Computed values

BaSrZr2O6 (P4/mmm), at 4.5 GPa | rigid-ion Morse (force field) | atomic volume: 14.2 Å³ per atom
alpha-cristobalite germania (P41212) | PET-OMat-S (machine-learned potential) | atomic volume: 15.7 Å³ per atom; vs experimental value: GeO2 (P42/mnm): volume 9.23 Å³/atom (diffraction)
Ba2SnPbO6 (Fm-3m) | CHGNet 0.3.0 (machine-learned potential) | atomic volume: 15.7 Å³ per atom
InGa2As3 (Imm2), pressure: 0.5 GPa | DFT-LDA | atomic volume: 24.0 Å³ per atom
MoSSe (P-6m2) | PBE+D3(BJ) | atomic volume: 18.4 Å³ per atom
Ir2GaSn (P-6m2) | GGA-PBE | atomic volume: 18.3 Å³ per atom
InGa2AlP4 (P-4m2), +1.5% uniaxial strain along [001] | PET-OMat-S (machine-learned potential) | atomic volume: 22.3 Å³ per atom
Mn2CoPd (P4/mmm), -1% uniaxial strain along [001] | GGA-PBEsol | atomic volume: 12.8 Å³ per atom
cubic LAO (Pm-3m) | GGA-PBEsol | atomic volume: 10.7 Å³ per atom; vs experimental value: volume 11.08 Å³/atom (diffraction)
wurtzite cadmium telluride (P63mc), -0.5% uniaxial deformation along [1-100] | SevenNet-0 (machine-learned potential) | atomic volume: 36.4 Å³ per atom; vs experimental value: unstrained CdTe (F-43m): volume 34.01 Å³/atom (diffraction)
Ru2GeSi (P4/mmm), -1% biaxial strain in the (110) plane | MACE-MPA-0 (machine-learned potential) | atomic volume: 13.1 Å³ per atom
TaMn2Al (Fm-3m) | SevenNet-l3i5 (machine-learned potential) | atomic volume: 13.4 Å³ per atom
FePtNi3 (I4mm), +2% biaxial strain in the (001) plane | EAM (force field) (remark: doubtful: it relaxed to a cell whose proportions differ from the given one's by over 8%) | atomic volume: 11.5 Å³ per atom
SnGe (P63mc), -2.4% uniaxial deformation along [0001] | r²SCAN | atomic volume: 28.3 Å³ per atom
Sr2SnTiO6 (P4/mmm) | PBE+rVV10L | atomic volume: 13.0 Å³ per atom
Cu2InScO4 (P-31m) | GGA-PBEsol | atomic volume: 13.3 Å³ per atom
Ti3MoAl8 (Imm2) | PET-OMat-S (machine-learned potential) | atomic volume: 15.7 Å³ per atom
WMo3S4Te4 (Pm) | rev-vdW-DF2 | atomic volume: 21.8 Å³ per atom
La6ZnInC2 (P4/mmm) | SevenNet-l3i5 (machine-learned potential) | atomic volume: 28.7 Å³ per atom
RuCoSnAl (P4mm), biaxially strained by -2% in the (001) plane | CHGNet 0.3.0 (machine-learned potential) | atomic volume: 14.3 Å³ per atom
SrPbBr4 (P4/nmm), pressure: 2 GPa | PET-MAD-S 1.6+D3(BJ) (machine-learned potential) | atomic volume: 29.5 Å³ per atom
chromite (FeCr2O4), biaxially strained by +2% in the (001) plane | GGA-PBEsol | atomic volume: 10.3 Å³ per atom; vs experimental value: unstrained FeCr2O4 (Fd-3m): volume 10.50 Å³/atom (diffraction)
GaAlO3 (R3c) | revPBE+D3 | atomic volume: 9.3 Å³ per atom
V5BGe3 (P63/mcm) | GGA-PBE | atomic volume: 12.8 Å³ per atom
sodium molybdate (Na2MoO4) (Fd-3m), -0.5% uniaxial deformation along [001] | PET-OMat-S (machine-learned potential) | atomic volume: 13.9 Å³ per atom; vs experimental value: unstrained Na2MoO4 (Fd-3m): volume 13.50 Å³/atom (298 K, diffraction)
GaB2Al3Sb6 (P31m) | GGA-PBEsol | atomic volume: 25.0 Å³ per atom
Pt7NiGe2Si6 (Pm), -1.6% uniaxial deformation along [100] | DFT-LDA | atomic volume: 14.6 Å³ per atom
TiO2 (Pnma) | GGA-PBEsol | atomic volume: 16.6 Å³ per atom; vs experimental value: TiO2 (P42/mnm): volume 10.41 Å³/atom (diffraction)
Ti3Nb2Cr3N8 (Pm), +1.2% biaxial strain in the (010) plane | SevenNet-0 (machine-learned potential) | atomic volume: 9.9 Å³ per atom
HfNiZn5 (P4/mmm) | MACE-MPA-0 (machine-learned potential) | atomic volume: 16.0 Å³ per atom
C54-titanium disilicide, +0.75% uniaxial deformation along [100] | GGA-PBE | atomic volume: 14.3 Å³ per atom; vs experimental value: unstrained TiSi2 (Fddd): volume 14.14 Å³/atom (diffraction)
MnPtO3 (R3c) | GGA-PBEsol | atomic volume: 10.9 Å³ per atom